Simulation summary

In experiments on LiCrSi2O6 (C2/c), the volume is 10.15 Å³/atom (335 K, diffraction). Within r2SCAN+rVV10, LiCrSi$_{2}$O$_{6}$ (space group C2/c) is found to have a V/N of 10.1 Å^3/atom.
Within DFT (r2SCAN), Zr$_{6}$PbBi (space group C2) is found to have a V/N of 24.1 Å^3/atom.